Simulation summary

crystal  space group  system  method  remark  result  expt.
tetragonal Al2S2Te  I4_1md  -  PBE0  -  calculated band gap 4.2 eV  -
tetragonal Cu2MgSiS4  I-42m  -  AK13  -  hole effective mass (harmonic mean over directions) 1.092 m_0  -
tetragonal ScZr4  I4/m  -  PBEsol  without LO-TO splitting  top zone-centre optical mode 202 cm^-1  -
orthorhombic In2BN2P  Imm2  -  PBEsol  without LO-TO splitting  top zone-centre optical mode 888 cm^-1  -
rhombohedral InGa2Zn  R-3m  -  HSE06  -  near-Fermi-level density of states (DOS, window half-width ≈ 0.2 eV) 0.333 states/eV per atom; average electron speed at the Fermi level 14.41 10⁵ m/s  -
monoclinic Al4Se3S  Cm  -  HSE06+D3(BJ)  -  calculated minimum direct energy gap 2.117 eV; hole effective mass (harmonic mean over directions) 0.460 m_0; G_VRH 22.62 GPa; Young's modulus (Voigt–Reuss–Hill average) 56.39 GPa; Poisson's ratio (Hill) 0.246  -
alpha-beryllia  -  uniaxially strained by -1% along [11-20]  GLLB-SC  -  calculated band gap 11.4 eV  unstrained BeO (wurtzite, P63mc): band gap = 10.6 eV
trigonal ZnCd5S2Te4  P3m1  -  SOGGA  -  calculated minimum direct energy gap 0.182 eV  -